First-principles data

In experiments on HfNiSn (F-43m), the shear modulus is 65.9 GPa (half-Heusler, isotropic polycrystal, printed as c44, RUS), the Young's modulus is 161.1 GPa (half-Heusler, polycrystal, hot-pressed, RUS) and the Poisson's ratio is 0.223 (half-Heusler, polycrystal, hot-pressed).
Q: What does HSE06+D3 give for half-Heusler hafnium nickel tin?
A: The effective isotropic shear modulus μ is 96.5 GPa, the Young's modulus (isotropic average) is 239 GPa, the isotropic Poisson's ratio is 0.238, the elastic stiffness constant C11 is 293 GPa, the elastic stiffness constant C12 is 81.1 GPa and the elastic stiffness constant C13 is 81.1 GPa.

Task: estimate the PBE+D3 result for terbium tetraboride (#127).
Answer: effective isotropic shear modulus μ 153 GPa, Young's modulus (isotropic average) 361 GPa, isotropic Poisson's ratio 0.180, elastic stiffness constant C11 464 GPa, elastic stiffness constant C12 80.9 GPa and elastic stiffness constant C13 37.3 GPa

Q: What does PBEsol give for gadolinium vanadate (#141)?
A: The effective isotropic shear modulus μ is 46.7 GPa, the Young's modulus (isotropic average) is 125 GPa, the isotropic Poisson's ratio is 0.341, the elastic stiffness constant C11 is 234 GPa, the elastic stiffness constant C12 is 46.6 GPa and the elastic stiffness constant C13 is 84.2 GPa.

Q: What does revTPSS give for MAX-phase Ti2GaN?
A: The effective isotropic shear modulus μ is 120 GPa, the Young's modulus (isotropic average) is 292 GPa, the isotropic Poisson's ratio is 0.217, the elastic stiffness constant C11 is 326 GPa, the elastic stiffness constant C12 is 86.3 GPa and the elastic stiffness constant C13 is 106 GPa.

In experiments on LaFe4Sb12 (Im-3), the shear modulus is 57 GPa (skutterudite, 298 K, 99% dense), the Young's modulus is 141 GPa (skutterudite, 298 K, 99% dense) and the Poisson's ratio is 0.23 (skutterudite, 298 K, 99% dense).
Q: What does rVV10 give for LaFe4Sb12 (#204)?
A: The effective isotropic shear modulus μ is 53.4 GPa, the Young's modulus (isotropic average) is 131 GPa, the isotropic Poisson's ratio is 0.228, the elastic stiffness constant C11 is 176 GPa, the elastic stiffness constant C12 is 32.6 GPa and the elastic stiffness constant C13 is 32.6 GPa.

Measurements on KMnF3 (Pm-3m) find a shear modulus of 32.5 GPa (VRH average of elastic constants of Aleksandrov et al.), a Poisson's ratio of 0.294 (perovskite, single crystal, 298 K, Hill average of single-crystal constants, ultrasonic pulse), a C11 of 114.6 GPa (cubic, single crystal, Brillouin scattering) and a C12 of 40.5 GPa (perovskite, single crystal, 298 K, Brillouin light scattering).
Task: estimate the optB88-vdW result for cubic perovskite KMnF3 (Pm-3m).
Answer: effective isotropic shear modulus μ 29.5 GPa, Young's modulus (isotropic average) 77.3 GPa, isotropic Poisson's ratio 0.311, elastic stiffness constant C11 120 GPa, elastic stiffness constant C12 42.4 GPa and elastic stiffness constant C13 42.4 GPa

In the lab, Cu (Fm-3m) shows a shear modulus of 44 GPa (approximate value), a Young's modulus of 117 GPa (fcc), a Poisson's ratio of 0.33 (fcc, approximate), a C11 of 170 GPa (fcc, single crystal, 298 K) and a C12 of 121.4 GPa (cubic, single crystal, 298 K).
Q: What does r2SCAN+D4 give for copper?
A: The effective isotropic shear modulus μ is 60.6 GPa, the Young's modulus (isotropic average) is 163 GPa, the isotropic Poisson's ratio is 0.342, the elastic stiffness constant C11 is 212 GPa, the elastic stiffness constant C12 is 152 GPa and the elastic stiffness constant C13 is 152 GPa.

Task: estimate the optB86b-vdW result for brownmillerite Sr2Co2O5 (#46).
Answer: effective isotropic shear modulus μ 49.9 GPa, Young's modulus (isotropic average) 130 GPa, isotropic Poisson's ratio 0.302, elastic stiffness constant C11 162 GPa, elastic stiffness constant C12 90.5 GPa and elastic stiffness constant C13 84.4 GPa

In the lab, YbAs (Fm-3m) shows a C11 of 250.5 GPa (NaCl structure, single crystal, Brillouin scattering) and a C12 of 147.8 GPa (NaCl structure, single crystal, Brillouin scattering).
Task: estimate the revTPSS result for NaCl-type ytterbium arsenide.
Answer: effective isotropic shear modulus μ 34.1 GPa, Young's modulus (isotropic average) 86.6 GPa, isotropic Poisson's ratio 0.271, elastic stiffness constant C11 166 GPa, elastic stiffness constant C12 11.5 GPa and elastic stiffness constant C13 11.5 GPa

Experiment gives HgIn2Te4 (I-42m) a C11 of 43.1 GPa (defect stannite, single crystal, ultrasonic pulse superposition), a C12 of 25.4 GPa (defect stannite, single crystal, 77 K or room temperature, ultrasonic pulse superposition) and a C13 of 21.8 GPa (defect stannite, single crystal, 77 K, ultrasonic).
Q: What does SCAN give for HgIn2Te4 (#121)?
A: The effective isotropic shear modulus μ is 14.7 GPa, the Young's modulus (isotropic average) is 37.5 GPa, the isotropic Poisson's ratio is 0.274, the elastic stiffness constant C11 is 40.4 GPa, the elastic stiffness constant C12 is 25.3 GPa and the elastic stiffness constant C13 is 20.0 GPa.

As measured, Bi12SiO20 (I23) has a shear modulus of 33 GPa, a Young's modulus of 84 GPa, a Poisson's ratio of 0.28, a C11 of 129.8 GPa and a C12 of 28 GPa (295 K).
Task: estimate the LDA result for sillenite-type bismuth silicon oxide.
Answer: effective isotropic shear modulus μ 38.0 GPa, Young's modulus (isotropic average) 96.8 GPa, isotropic Poisson's ratio 0.276, elastic stiffness constant C11 145 GPa, elastic stiffness constant C12 35.7 GPa and elastic stiffness constant C13 35.7 GPa

In experiments on Y3Ga5O12 (Ia-3d), the shear modulus is 92 GPa (garnet, single crystal, average from measured elastic constants, Brillouin scattering), the Young's modulus is 235 GPa (garnet, single crystal, average from measured elastic constants, Brillouin scattering), the Poisson's ratio is 0.28 (garnet, single crystal, average from measured elastic constants, Brillouin scattering), the C11 is 290.3 GPa (garnet, single crystal, 300 K) and the C12 is 116 GPa (single crystal).
Q: What does r2SCAN+D3 give for yttrium gallium garnet (Y3Ga5O12)?
A: The effective isotropic shear modulus μ is 91.0 GPa, the Young's modulus (isotropic average) is 234 GPa, the isotropic Poisson's ratio is 0.283, the elastic stiffness constant C11 is 294 GPa, the elastic stiffness constant C12 is 122 GPa and the elastic stiffness constant C13 is 122 GPa.